crystal; space group; system; observed; functional; result
sodium bismuth sulfide; Fdd2; -; -; PET-OMAD-S (machine-learned potential); heat of formation -0.76 eV per atom
palladium ditelluride; Pa-3; neutral Pd vacancy, supercell of 24 atoms; -; LDA (VWN); theoretical energy gap between occupied and unoccupied states 0.000 eV
SnSSe; P-3m1; neutral Se antisite on the S site, supercell size: 24 atoms, reference: pure elements; -; PBE+D3(BJ); energy of formation 0.23 eV
AlInO3; C2/m; -; -; PBE0@PBE; theoretical lowest direct band-gap energy E_dir 5.189 eV
ordered In0.5Al0.5P0.5Sb0.5; R3m; neutral In antisite on the Al site, supercell size: 28 atoms, reference: pure elements; -; LDA; energy of formation 0.18 eV
C15 Zn2Hf; -; Zn-site Cu, doped with 25% copper; -; r²SCAN; "cell parameter a 7.225 Å; avg. dopant–NN distance (6 neighbors) 2.543 Å; relative change in volume per atom -2.330 %"
γ-InSe; R3m; sheet, 2 layers; -; optB88-vdW; ionization potential (IP) 5.88 eV
titanium disulfide; P-3m1; -; volume = 18.96 Å³/atom (diffraction); LDA; cell volume per atom 17.3 Å³/atom
Mo6C5 (110) surface; C2/m; 4.4 Å thick film; -; PBE; theoretical band gap E_g 0.00 eV
IrCu5Al6; Pmmm; Li substituting for Cu (next to 8 Al, 5 Cu and 1 Ir), 1 in 10; -; PBEsol; density of states N(E) averaged over approximately E_F ± 0.4 eV 0.235 states/eV per atom
TiMg2GeO6; R3; neutral Ge self-interstitial, supercell size: 40 atoms, reference: pure elements; -; PBEsol; energy of formation 5.11 eV
PtMnSe2S2; -; isolated sheet; -; MACE-MPA-0 (machine-learned potential); heat of formation -0.41 eV per atom
FeB-type titanium monosilicide; Pnma; -; -; LDA; cell volume per atom 14.2 Å³/atom
NaLiGe2Si2N6; Cm; C substituting for N (next to 2 Ge), 16.7% C; -; PBE+D3; "total spin magnetic moment of the cell 1 Bohr magnetons; highest spin magnetic moment among all atomic sites 0.726 Bohr magnetons"
Co3Ti3GeSi2; P-62m; Si-site Sb, doped with 16.7% antimony; -; LAK; density of states N(E) averaged over approximately E_F ± 0.4 eV 0.646 states/eV per atom
cubic boron arsenide; -; B-site Ge, 1 out of 27; -; PBE; "cell parameter a 4.844 Å; avg. dopant–NN distance (4 neighbors) 2.337 Å; relative change in volume per atom 2.179 %"
Hg4TeSe3; P-43m; -; -; PBE+D4; heat of formation -0.13 eV per atom
HfZrN2; P-3m1; Mo substituting for Hf, 1 in 8; -; r²SCAN; density of states N(E) averaged over approximately E_F ± 0.4 eV 0.282 states/eV per atom
PdTaNbS6; Cm; sheet, 2 layers; -; rev-vdW-DF2; work function Φ 5.78 eV
Li2Pd4ZnSn; R-3m; Ag substituting for Zn, 1 in 4; -; PBEsol; substitution energy 1.13 eV
YCI; C2/m; isolated sheet, layer number N = 1; -; LDA; work function Φ 4.65 eV
BiSb3Te6; Pm; -; -; PBE+D3(BJ); heat of formation -0.14 eV per atom
ordered Ge0.25Si0.75 (010) surface; P2_1/m; 7.8 Å slab, dangling bonds saturated with H; -; HSE06; theoretical lowest direct band-gap energy E_dir 2.689 eV
SrLaFe2O6; R32; -; -; PBEsol; "density of states N(E) averaged over approximately E_F ± 0.4 eV 0.348 states/eV per atom; spin polarization around the Fermi energy -53.69 %; highest spin magnetic moment among all atomic sites 2.450 Bohr magnetons"